According to r2SCAN+SOC, plutonium oxyfluoride (P4/nmm) has a maximum spin magnetic moment on a single atom of 4.815 Bohr magnetons and a largest magnitude of the atomic orbital moment μL of 1.272 Bohr magnetons.
At the HSE03 level, Ba3ScIr2O9 (P-3m1) shows a maximum spin magnetic moment on a single atom of 0.879 Bohr magnetons.
At the r2SCAN+rVV10 level, CoC4N6 (Pnnm) shows a maximum spin magnetic moment on a single atom of 0.899 Bohr magnetons. Experimentally, it has an ordered moment of 2.67 μB (for Co, neutron powder diffraction).
According to BEEF-vdW, Rb2NaCrCl6 (Fm-3m) has a maximum spin magnetic moment on a single atom of 2.839 Bohr magnetons.